Simulation summary

Crystal	Symmetry	System	Functional	Result	experiment
SbSBr	No. 62	-	r2SCAN+D3(BJ)	a 8.345 angstrom; cell length b 3.948 angstrom; cell parameter along the c axis 9.794 angstrom	a = 8.2, b = 3.95, c = 9.7 Å (diffraction, on the paper's own axes)
TaTiN	No. 156	O on the N site (O_N), substitution level 1/9	r2SCAN meta-GGA	a 3.026 angstrom; cell parameter along the c axis 4.839 angstrom; average of the 6 shortest interatomic distances from the doping site 2.173 angstrom; relative change in mean atomic volume -0.001 %	-
beta-HgS	No. 216	P on the S site (P_S), substitution level 1/16	r2SCAN meta-GGA	a 5.921 angstrom; average of the 4 shortest interatomic distances from the doping site 2.445 angstrom; relative change in mean atomic volume -0.367 %	-
anti-ThCr2Si2-type BiGd2O2	-	-	DFT (PBEsol)	a 3.871 angstrom; cell parameter along the c axis 13.48 angstrom; crystal density 9.133 g/cc; mean nearest-neighbor separation 2.501 angstrom; shortest interatomic distance d_min 2.243 angstrom	a = 3.918 Å (powder)
Sn2CdPb3Te6	No. 6	-	DFT (PBEsol)	a 6.340 angstrom; cell length b 6.337 angstrom; cell parameter along the c axis 9.971 angstrom	-
2H delafossite AlAgO2	-	Mo on the Ag site (Mo_Ag), substitution level 1/8	HSE06 hybrid DFT	a 2.891 angstrom; cell parameter along the c axis 12.27 angstrom; average of the 2 shortest interatomic distances from the doping site 2.109 angstrom; relative change in mean atomic volume 0.659 %	-
Sn2CuLa8	No. 2	Pb on the Sn site (Pb_Sn), substitution level 1/6	r2SCAN meta-GGA	a 5.291 angstrom; cell length b 6.985 angstrom; cell parameter along the c axis 10.45 angstrom; relative change in mean atomic volume 0.235 %	-
ScY3O6	No. 36	Hf on the Sc site (Hf_Sc), substitution level 1/4	HSE06 hybrid DFT	a 8.944 angstrom; cell length b 10.92 angstrom; cell parameter along the c axis 5.528 angstrom; average of the 5 shortest interatomic distances from the doping site 2.050 angstrom; relative change in mean atomic volume 0.625 %	-
Ni4Nb	No. 74	-	r2SCAN meta-GGA	a 3.790 angstrom; cell length b 5.061 angstrom; cell parameter along the c axis 12.29 angstrom; crystal density 9.237 g/cc; mean nearest-neighbor separation 2.419 angstrom; shortest interatomic distance d_min 2.336 angstrom	-
Mg8ScPt6	R-3	-	r2SCAN meta-GGA	a 7.700 angstrom; cell parameter along the c axis 16.31 angstrom; crystal density 8.386 g/cc; mean nearest-neighbor separation 2.687 angstrom; shortest interatomic distance d_min 2.685 angstrom	-
Ga2S2Te	No. 109	-	r2SCAN meta-GGA	a 7.138 angstrom; cell parameter along the c axis 10.23 angstrom	-
InVHf2	No. 123	-	r2SCAN meta-GGA	a 3.390 angstrom; cell parameter along the c axis 6.848 angstrom	-
wurtzite InN	-	-	r2SCAN meta-GGA	a 3.548 angstrom; cell parameter along the c axis 5.722 angstrom	a = 3.545, c = 5.703 Å (wurtzite)
Tl4KBr5	No. 71	S on the Br site (S_Br) (site 1 of 3), substitution level 1/15	r2SCAN meta-GGA	a 4.645 angstrom; cell length b 6.607 angstrom; cell parameter along the c axis 23.47 angstrom; average of the 6 shortest interatomic distances from the doping site 3.054 angstrom; relative change in mean atomic volume -2.808 %	-
IrLa2Ge3	No. 69	-	r2SCAN meta-GGA	a 8.584 angstrom; cell length b 8.724 angstrom; cell parameter along the c axis 14.76 angstrom	-
Cr4V3	No. 148	Ta on the vanadium site (Ta_V), substitution level 1/12	r2SCAN meta-GGA	a 10.86 angstrom; cell parameter along the c axis 5.023 angstrom; average of the 8 shortest interatomic distances from the doping site 2.563 angstrom; relative change in mean atomic volume 1.612 %	-
InRbPo	No. 11	-	r2SCAN meta-GGA	a 4.659 angstrom; cell length b 5.542 angstrom; cell parameter along the c axis 10.06 angstrom; crystal density 5.375 g/cc; mean nearest-neighbor separation 3.253 angstrom; mean interatomic distance between polonium and its 2 nearest neighbouring atoms 3.064 angstrom	-
Cu2V3	No. 139	Ni on the Cu site (Ni_Cu), substitution level 1/10	r2SCAN meta-GGA	a 3.005 angstrom; cell parameter along the c axis 13.83 angstrom; average of the 14 shortest interatomic distances from the doping site 2.682 angstrom; relative change in mean atomic volume -0.415 %	-
Sr3MnN3	Cmcm	-	r2SCAN meta-GGA	a 8.697 angstrom; cell length b 10.67 angstrom; cell parameter along the c axis 5.401 angstrom	-
BiSb5Se2Te7	No. 156	-	r2SCAN+D3(BJ)	a 4.242 angstrom; cell parameter along the c axis 30.56 angstrom	-
TiWC2	No. 25	Ta on the Ti site (Ta_Ti), substitution level 1/8	r2SCAN meta-GGA	a 2.789 angstrom; cell length b 2.957 angstrom; cell parameter along the c axis 5.170 angstrom; average of the 6 shortest interatomic distances from the doping site 2.238 angstrom; relative change in mean atomic volume 0.473 %	-
AuNi2CoN	No. 10	O on the N site (O_N), substitution level 1/6	DFT (PBEsol)	a 3.729 angstrom; cell length b 3.817 angstrom; cell parameter along the c axis 3.818 angstrom; average of the 6 shortest interatomic distances from the doping site 1.951 angstrom; relative change in mean atomic volume 0.548 %	-
2H-NbS2	-	Ir on the Nb site (Ir_Nb), substitution level 1/8	r2SCAN+D3(BJ)	a 3.304 angstrom; cell parameter along the c axis 12.01 angstrom; average of the 6 shortest interatomic distances from the doping site 2.424 angstrom; relative change in mean atomic volume -1.266 %	-
stannite CdCu2SiTe4	No. 121	As on the Cd site (As_Cd), substitution level 1/4	r2SCAN meta-GGA	a 6.209 angstrom; cell parameter along the c axis 11.64 angstrom; average of the 4 shortest interatomic distances from the doping site 2.826 angstrom; relative change in mean atomic volume 0.197 %	-
Pt3Ru	No. 123	-	r2SCAN meta-GGA	a 2.748 angstrom; cell parameter along the c axis 7.850 angstrom; crystal density 19.23 g/cc; mean nearest-neighbor separation 2.707 angstrom; shortest interatomic distance d_min 2.693 angstrom	-
tellurobismuthite (Bi2Te3)	-	-	r2SCAN+D3(BJ)	a 4.393 angstrom; cell parameter along the c axis 31.39 angstrom; crystal density 7.605 g/cc; mean nearest-neighbor separation 3.100 angstrom; average interlayer distance d 10.46 angstrom	a = 4.35, c = 30.3 Å (Sb2Te3 type), density 7.7 g/cm³ (300 K)
post-perovskite IrCaO3	-	Cl on the O site (Cl_O) (4-fold site), substitution level 1/18	r2SCAN meta-GGA	a 3.193 angstrom; cell length b 9.885 angstrom; cell parameter along the c axis 7.441 angstrom; average of the 2 shortest interatomic distances from the doping site 2.224 angstrom; relative change in mean atomic volume 4.307 %	-
AlIn2ScN4	No. 38	Mg on the Sc site (Mg_Sc), substitution level 1/4	r2SCAN meta-GGA	a 3.379 angstrom; cell length b 6.849 angstrom; cell parameter along the c axis 9.546 angstrom; average of the 4 shortest interatomic distances from the doping site 2.069 angstrom; relative change in mean atomic volume -0.520 %	-
Ni2SrF6	No. 162	-	HSE06 hybrid DFT	a 5.275 angstrom; cell parameter along the c axis 5.237 angstrom; crystal density 4.197 g/cc; mean nearest-neighbor separation 2.061 angstrom; shortest interatomic distance d_min 2.013 angstrom	-
AgRhMg4	No. 123	Li on the Ag site (Li_Ag), substitution level 1/4	r2SCAN meta-GGA	a 3.241 angstrom; cell parameter along the c axis 10.26 angstrom; average of the 8 shortest interatomic distances from the doping site 2.842 angstrom; relative change in mean atomic volume 0.343 %	-
AlFeRu2	No. 166	Hf on the Fe site (Hf_Fe), substitution level 1/8	DFT (PBEsol)	a 4.200 angstrom; cell parameter along the c axis 10.29 angstrom; average of the 8 shortest interatomic distances from the doping site 2.650 angstrom; relative change in mean atomic volume 1.980 %	-
Co2Pt2Ni3	R-3m	-	r2SCAN meta-GGA	a 2.618 angstrom; cell parameter along the c axis 43.66 angstrom; crystal density 13.16 g/cc; mean nearest-neighbor separation 2.500 angstrom; shortest interatomic distance d_min 2.423 angstrom	-